Compound & Symmetry & Case & measured & Theory & Remark & Result \\
\hline
Fe$_{6}$Ge$_{3}$SiW$_{2}$ & I4mm, No. 107 & - & - & r²SCAN & - & density of states within about 0.4 eV of the Fermi energy 0.541 states/eV per atom \\
GeNbPt & Pnma, No. 62 & - & - & OFR2 & - & density of states within about 0.4 eV of the Fermi energy 0.590 states/eV per atom \\
GaPtS$_{8}$W$_{4}$ & F$\bar{4}$3m, No. 216 & - & - & r²SCAN & doubtful: the average over energy may be far from the value at the Fermi level itself, and can even change the other way & density of states within about 0.4 eV of the Fermi energy 0.429 states/eV per atom \\
Ga3B4N4P3 & R3m & - & - & r2SCAN+rVV10 & - & density of states within about 0.4 eV of the Fermi energy 0.087 states/eV per atom \\
CoNi$_{2}$PtSi$_{4}$ & I4mm, No. 107 & I4mm ordering, 20% unlike pairs & - & r²SCAN & - & density of states within about 0.4 eV of the Fermi energy 0.315 states/eV per atom; configurational energy relative to the ordered I4mm structure containing 100% unlike pairs 1.902 meV atom⁻¹ \\
Cu9In2Ge & I4/mmm & I4/mmm order with 56% unlike pairs & - & r²SCAN & doubtful & density of states within about 0.4 eV of the Fermi energy 0.263 states/eV per atom; ΔE relative to the P4/mmm configuration 4.673 meV atom⁻¹ \\
Al$_{2}$IrMn$_{2}$PtRh$_{2}$ & I$\bar{4}$, No. 82 & - & - & HSEsol & - & density of states within about 0.4 eV of the Fermi energy 0.140 states/eV per atom; DOS spin polarization near E$_{F}$ 20.04 %; highest spin magnetic moment among all atomic sites 4.162 Bohr magnetons \\
O$_{2}$Sc$_{3}$Sn & P6$_{3}$/mmc, No. 194 & fixed Sc$_{3}$SnN$_{2}$ cell & - & r2SCAN+D3(BJ) & - & density of states within about 0.4 eV of the Fermi energy 0.470 states/eV per atom \\
CoFe$_{14}$Pb & Cmmm, No. 65 & fixed Fe$_{14}$CoGa cell & - & GGA-PBEsol & - & density of states within about 0.4 eV of the Fermi energy 0.943 states/eV per atom; DOS spin polarization near E$_{F}$ 2.59 %; highest spin magnetic moment among all atomic sites 2.273 Bohr magnetons \\
Co$_{4}$HfIn$_{4}$Pt$_{4}$Zr$_{3}$ & P$\bar{4}$3m, No. 215 & - & - & GGA-PBEsol & - & density of states within about 0.4 eV of the Fermi energy 0.694 states/eV per atom; DOS spin polarization near E$_{F}$ -19.36 %; elastic tensor component C$_{11}$ 162.6 GPa; elastic tensor component C$_{12}$ 171.8 GPa; elastic tensor component C$_{44}$ 85.92 GPa; highest spin magnetic moment among all atomic sites 1.148 Bohr magnetons \\
WCr2PtN & P4/mmm & - & - & WC & - & density of states within about 0.4 eV of the Fermi energy 0.880 states/eV per atom; highest spin magnetic moment among all atomic sites 1.787 Bohr magnetons \\
Ga$_{5}$Mn$_{2}$ & P4/mbm, No. 127 & (001) in-plane biaxial strain of -1.5% & unstrained Ga5Mn2 (P4/mbm): ordered moment 1.777 μB (for Mn, neutron diffraction) & r²SCAN & - & density of states within about 0.4 eV of the Fermi energy 0.345 states/eV per atom; DOS spin polarization near E$_{F}$ 10.89 %; highest spin magnetic moment among all atomic sites 2.857 Bohr magnetons; average in-plane stress (σ$_{xx}$ + σ$_{yy}$)/2 (tensile > 0) -3.721 GPa \\
TiSiGe & P2/c & -4.5% biaxial strain in the (010) plane & - & r²SCAN & - & density of states within about 0.4 eV of the Fermi energy 0.358 states/eV per atom; strain-induced change in total energy 65.37 meV atom⁻¹; average in-plane stress (σ$_{xx}$ + σ$_{yy}$)/2 (tensile > 0) -17.14 GPa \\
ClNiO$_{3}$Sr$_{2}$ & P4/nmm, No. 129 & - & - & HSE & - & density of states within about 0.4 eV of the Fermi energy 0.130 states/eV per atom; DOS spin polarization near E$_{F}$ 63.94 %; highest spin magnetic moment among all atomic sites 1.020 Bohr magnetons \\
Cu2HfZr2S8 & C2/m & - & - & GGA-PBEsol & - & density of states within about 0.4 eV of the Fermi energy 0.400 states/eV per atom \\
delta-molybdenum mononitride & P6$_{3}$mc, No. 186 & under 15 GPa & - & SOGGA & - & density of states within about 0.4 eV of the Fermi energy 0.387 states/eV per atom \\
HfO$_{10}$VW$_{2}$ & Cm, No. 8 & - & - & r²SCAN & - & density of states within about 0.4 eV of the Fermi energy 0.124 states/eV per atom; DOS spin polarization near E$_{F}$ 76.08 %; highest spin magnetic moment among all atomic sites 0.729 Bohr magnetons \\
Fe$_{2}$Pd$_{3}$ & Cmcm, No. 63 & 90° spin spiral & - & GGA-PBEsol & - & density of states within about 0.4 eV of the Fermi energy 1.149 states/eV per atom; highest spin magnetic moment among all atomic sites 2.926 Bohr magnetons; total energy with respect to the ferromagnetically initialised state 117.0 meV per Fe atom \\
Mo$_{2}$Te$_{8}$TiW & Imm2, No. 44 & - & - & TASK & - & density of states within about 0.4 eV of the Fermi energy 0.343 states/eV per atom \\
O$_{8}$VW$_{3}$ & Pm, No. 6 & fixed Ti$_{3}$VO$_{8}$ cell & - & r²SCAN & - & density of states within about 0.4 eV of the Fermi energy 0.385 states/eV per atom; DOS spin polarization near E$_{F}$ 12.27 %; highest spin magnetic moment among all atomic sites 1.664 Bohr magnetons \\
Co3Si & Pm-3m & spins alternating (111) planes & - & HSE12s & - & density of states within about 0.4 eV of the Fermi energy 0.183 states/eV per atom; highest spin magnetic moment among all atomic sites 1.959 Bohr magnetons \\
CuGa$_{2}$NiZr$_{8}$ & P422, No. 89 & - & - & AM05 & - & density of states within about 0.4 eV of the Fermi energy 1.267 states/eV per atom \\
U$_{2}$RhCd$_{8}$ & P4/mmm & - & - & r²SCAN & - & density of states within about 0.4 eV of the Fermi energy 0.899 states/eV per atom \\
AgAu$_{3}$Pd$_{4}$Ti$_{4}$ & Imm2, No. 44 & - & - & r²SCAN & - & density of states within about 0.4 eV of the Fermi energy 0.443 states/eV per atom \\